Calculated properties

Within HSE06, Cs₂KInCl₄ (No. 8) is found to have a heat of formation of -1.75 eV atom⁻¹.

Within HSE06, Co₆NiTa₂V₂ (No. 156) is found to have a calculated VBM–CBM gap of 0.00 eV.

B3 beryllium telluride (-1.2% [110] uniaxial strain) was studied in GAM, where its direction-averaged hole mass mh (harmonic mean) equals 0.293 m₀, its elastic strain energy equals 1.108 meV per atom and its uniaxial stress σ (positive in tension) equals -1.199 GPa.

Within rev-vdW-DF2, TaMoS4 (P-6m2) is found to have a mean atomic volume of 18.6 Å³/atom.

Sc₃RuIr₂Al₃ (No. 189) was studied in PET-OMAD-S (machine-learned potential), where its isotropic shear modulus μ (Hill approximation) equals 41.33 GPa, its VRH Young's modulus equals 112.4 GPa, its C11 equals 201.4 GPa, its C12 equals 135.8 GPa, its C13 equals 105.8 GPa and its C33 equals 143.0 GPa.

C₈H₇ClO₂Ru (No. 2) (at a pressure of 4 GPa) was studied in rVV10 (remark: doubtful: the cell isn't fully relaxed), where its mean atomic volume equals 9.6 Å³/atom.

MgIn2GeN4 (Pmm2) (on the lattice of MgIn2SnN4) was studied in LDA, where its mean density of states in a window of roughly ±0.2 eV centred on EF equals 0.092 states/eV per atom.

Zn3Hg5Se4Te4 (Cm) (P1 order with 50% unlike pairs) was studied in r2SCAN, where its calculated VBM–CBM gap equals 0.00 eV.

TlIn4I5 (R-3m) was studied in vdW-DF3-opt2 (remark: doubtful), where its electron band mass equals 0.29 m₀.

Within PET-OMAD-S (machine-learned potential), SrBi₂SnO₆ (No. 146) is found to have a mean atomic volume of 15.5 Å³/atom.

MoPO4 (Cmcm) (at 15 GPa) was studied in revTPSS (remark: not the ground state), where its largest local spin magnetic moment μ_spin equals 2.589 Bohr magnetons.

PbHfN₂ (No. 129) (using the BaHfN₂ cell parameters) was studied in HSE06, where its electron band mass equals 0.26 m₀.

zinc selenide (No. 136) (under biaxial strain of +1.5% in the (100) plane, other dimensions fixed) was studied in HSE06, where its calculated VBM–CBM gap equals 2.30 eV. Experimentally, unstrained ZnSe (zincblende, F-43m) has a band gap of 2.7 eV (298 K).

Within PET-MAD-S 1.6+D3(BJ) (machine-learned potential), C₆H₈N₂ (No. 14) (at a pressure of 1.5 GPa) is found to have a mean atomic volume of 7.8 Å³/atom. In experiments on C6H8N2 (P21/c) at ambient pressure, the volume is 9.55 Å³/atom (294 K, diffraction).

Ga₃BN₃P (No. 8) was studied in PBEsol, where its mean density of states in a window of roughly ±0.2 eV centred on EF equals 0.047 states/eV per atom.

Within PBEsol, TiAu₄ (No. 87) (under biaxial strain of +2% in the (001) plane, other dimensions fixed) is found to have an elastic strain energy of 14.06 meV per atom and a mean in-plane stress (negative in compression) of 6.483 GPa.

Within MACE-MPA-0 (machine-learned potential), ordered In₀.₄Ga₀.₆P (No. 44) (+1.6% (100) biaxial strain) is found to have a mean atomic volume of 23.6 Å³/atom.

Within TASK, Pb₂Sn₂Se₃Te (No. 99) is found to have a calculated lowest direct band-gap energy E_dir of 0.973 eV.

Al₂CuAgO₄ (No. 187) was studied in r2SCAN, where its density ρ equals 5.746 g/cc, its mean nearest-neighbour distance equals 1.918 angstrom, its unit-cell parameter a equals 2.863 angstrom, its cell parameter along the c axis equals 11.78 angstrom and its average nearest-neighbor distance at the 6-coordinate Al site equals 1.910 angstrom.

Rb₃Cs₃Cd₆AsP₅ (No. 157) was studied in PBEsol (remark: doubtful: the gap is so narrow that the bands may be inverted), where its electron band mass equals 0.03 m₀.

GaAl₃P₂Sb₂ (No. 38) (ε = -3% along [001], all other strain components zero) was studied in HSE06, where its calculated lowest direct band-gap energy E_dir equals 1.126 eV, its direction-averaged hole mass mh (harmonic mean) equals 0.232 m₀, its elastic strain energy equals 7.614 meV per atom and its uniaxial stress σ (positive in tension) equals -3.336 GPa.

Within r2SCAN, Ag3ClI2 (Imm2) is found to have a bulk modulus K of 30 GPa.

Within BEEF-vdW, Cu₂CdIn₂Se₅ (No. 8) is found to have a calculated VBM–CBM gap of 0.00 eV.

C₅H₁₀N₂NiO₈ (No. 2) (at a pressure of 2 GPa) was studied in rVV10, where its largest local spin magnetic moment μ_spin equals 1.625 Bohr magnetons.